| crystal | symmetry | case | theory | remark | result |
|---|---|---|---|---|---|
| Tm5IrSb2 | Pbam | (100) surface | r2SCAN | on (100), O next to Tm, H to Ir and Tm | E<sub>a</sub>(H<sub>2</sub>O* dissociation, r2SCAN) 0.25 eV; DFT-r2SCAN energy of side-by-side H<sub>2</sub>O dissociation products -3.13 eV; transition-state (TS) energy for H<sub>2</sub>O splitting at the r2SCAN level -0.738 eV |
| CoFe<sub>3</sub> | No. 123 | (100) surface plane | BEEF-vdW, on RPBE's structures | - | O adsorption energy (BEEF-vdW) -0.84 eV |
| Ag<sub>5</sub>Ba<sub>6</sub> | No. 71 | - | r2SCAN | - | shear modulus 10 GPa; E 26 GPa |
| Pt32C | P-43m | no spin | r2SCAN | - | calculated band gap 0.0 eV |
| Pt<sub>3</sub>MoSi<sub>4</sub> | No. 62 | B interstitial (B<sub>i</sub>) | r2SCAN | - | B binding energy (one added atom) -2.12 eV; partial atomic volume of a single added B atom 5.2 Å^3; M<sub>tot</sub>(host cell + one B atom) − M<sub>tot</sub>(host cell) 0.00 μB |
| CsTmZnSe3 | Cmcm | - | HSE06 | 4f levels left out | calculated smallest direct band-gap energy E<sub>g</sub>,dir 3.16 eV; calculated band-gap energy (incl. SOC) 2.96 eV |
| Al<sub>3</sub>NiY<sub>3</sub>Ge<sub>2</sub> | No. 189 | - | r2SCAN | - | formation energy per atom -0.8 eV per atom |
| Mg8Cd7ZnSe8S8 | Cm | - | HSEsol | - | formation energy per atom -1.1 eV per atom |
| ScHf5N5 | C2/m | (20-1) surface | r2SCAN | - | surface energy γ 1.7 J/m² |
| In<sub>3</sub>CuP<sub>2</sub>Te<sub>2</sub> | No. 115 | - | r2SCAN | - | formation energy per atom -0.4 eV per atom |
| Hf<sub>8</sub>Cr<sub>8</sub>CuAg<sub>7</sub>S<sub>32</sub> | No. 42 | - | HSE06 | - | mean atomic volume 20 Å³/atom |
| Nb<sub>4</sub>TaC<sub>5</sub> | No. 71 | (103) surface plane | r2SCAN | - | WF 3.7 eV |
| MoWTa<sub>3</sub>As<sub>4</sub> | No. 8 | - | r2SCAN | - | net spin moment 0.0 μ_B/atom |
| 1T-zirconium diselenide | No. 164 | neutral Zr vacancy (V<sub>Zr</sub>), Zr-rich growth conditions | r²SCAN+rVV10 | - | defect formation energy 6.9 eV |
| Zn<sub>2</sub>TeSe | No. 160 | pH: 7 | a Pourbaix diagram (r²SCAN+rVV10, with tabulated energies of ions and oxides) | - | Pourbaix decomposition energy at pH 7 and 1.23 V 2.78 eV per atom; proportion of atoms other than O and H forming aqueous or gaseous species at 1.23 V and pH 7 33 %; volume of O-bearing solid corrosion products normalized to the volume of material consumed (pH 7, 1.23 V) 0.7 |
| strontium pyrotantalate (Sr<sub>2</sub>Ta<sub>2</sub>O<sub>7</sub>) | No. 63 | - | r²SCAN+rVV10 | - | ε<sub>STH</sub> − ε<sub>VBM</sub> 2.30 eV; hole self-trapping energy 0.70 eV; energy level above the VBM of a hole self-trapped on O 2.30 eV |